Computed values

nonacobalt octasulfide (Co9S8) in Fm-3m, no. 225, -3% [001] uniaxial strain, lateral dimensions fixed | LAK | calculated VBM–CBM gap: 0.0 eV; vs measured: unstrained Co9S8 (Fm-3m): band gap 0 eV (metallic, no gap)
CaTaSbO6 in F-43m, no. 216 | HSE03 | calculated VBM–CBM gap: 4.6 eV
Cr4AlPbC2 in P-6m2, no. 187 | PET-OMat-S (machine-learned potential) | bulk modulus K: 123 GPa
KAgBr2 in P-3m1, no. 164, at p = 1 GPa | PBE0 | calculated E_g^dir: 3.912 eV
MnFeIn4O8 in F-43m, -1% biaxial strain in the (001) plane | GGA-PBEsol (remark: not the ground state) | maximum atom-resolved spin moment: 4.382 Bohr magnetons | elastic strain energy: 1.602 meV per atom | average in-plane normal stress (+ tensile, − compressive): -1.826 GPa
scheelite-type NaO4I in I41/a, at 12 GPa | GGA-PBE (remark: without LO-TO splitting) | top zone-centre optical mode: 830 cm⁻¹; vs measured: NaO4I (I41/a) at ambient pressure: highest zone-centre phonon 847.3 cm⁻¹ (powder, 293 K, Raman)
Pb3Ti2SnO9 in P4mm | GGA-PBEsol | V/N: 13 Å3/atom
LiIn7 in P-6m2, no. 187 | DFT-LDA | electronic density of states near the Fermi level (within about 0.2 eV): 0.417 states/eV per atom
ZnTe in F-43m | GW (G0W0@LDA) | calculated VBM–CBM gap: 2.0 eV; vs measured: band gap 2.2 eV (sphalerite)
ZrSiC2 in P3m1, no. 156 | MACE-MPA-0+D3(BJ) (machine-learned potential) | V/N: 13 Å3/atom
PrFeGa3 in P4/mmm | GGA-PBE | E_f: -0.4 eV/atom
CoMnP in P-62m | GGA-PBE | magnetic moment: 1.0 μ_B/atom; vs measured: CoMnP (Pnma): saturation moment per atom 1.01 μB (powder, magnetization)
Ge2NPO in Cc | GGA-PBE | calculated VBM–CBM gap: 2.3 eV
WTiSi2 in Pm, no. 6, ε_[100] = -0.8%, uniaxial | GGA-PBEsol | unit-cell parameter a: 4.773 Å | b: 4.002 Å | cell length c: 11.89 Å | density: 8.416 g/cm³ | average nearest-neighbor distance: 2.493 Å | smallest first-neighbour distance of silicon: 2.466 Å
beryllium monoxide (BeO) in P4_2/mnm, no. 136 | GGA-PBE | calculated VBM–CBM gap: 7.1 eV; vs measured: BeO (P63mc): band gap 10.6 eV
ordered Sn0.125Si0.375Ge0.5 in P-43m, no. 215, -2.25% isotropic strain within the (111) plane | GGA-PBEsol | V/N: 22 Å3/atom
Pb2Zn2SeTe3 in R3m | GGA-PBE | conduction-band effective mass: 0.45 m0
rubidium chloride (RbCl) in Pm-3m, no. 221, +0.5% isotropic strain within the (110) plane | GGA-PBEsol (remark: doubtful) | m_h* (harmonic average over directions): 1.387 m0
Zr2NbGe6 in C222 | GGA-PBE | V/N: 18 Å3/atom
ordered Cd0.5Hg0.5S in R3m, no. 160 | Stillinger-Weber (force field) | V/N: 25 Å3/atom
KNbH3 in Pm-3m, no. 221, -1% isotropic strain within the (111) plane | GGA-PBEsol (remark: without LO-TO splitting) | top zone-centre optical mode: 1473 cm⁻¹
hcp rhenium, +2% isotropic strain within the (11-20) plane | DFT-LDA (remark: doubtful) | average v_F: 5.011 10⁵ m/s
omega-titanium | GFN1-xTB (tight binding) | polycrystalline shear modulus in the Voigt-Reuss-Hill approximation: 40.64 GPa | isotropic Young's modulus in the Voigt–Reuss–Hill (VRH) scheme: 111.3 GPa | energy with respect to the hexagonal close-packed structure: 153.9 meV per atom | Poisson's ratio (Voigt–Reuss–Hill average): 0.370 | isotropic aggregate V_P: 6.724 km s⁻¹ | speed of sound (shear waves, polycrystal): 3.056 km s⁻¹; vs measured: shear modulus 60 GPa (polycrystal, resonant ultrasound), Young's modulus 152 GPa (polycrystal, resonant ultrasound); Ti (P63/mmc): longitudinal speed of sound 6070 m/s (298 K); Ti (hcp, P63/mmc): Poisson's ratio 0.34; Ti (phase not stated): transverse speed of sound 3125 m/s (polycrystal, 293 K, isotropic, unbounded solid)
ordered TlCl0.5I0.5 in P4/mmm, no. 123 | MACE-MPA-0 (machine-learned potential) | lowest zone-center optical phonon frequency (negative if imaginary): -39.23 cm⁻¹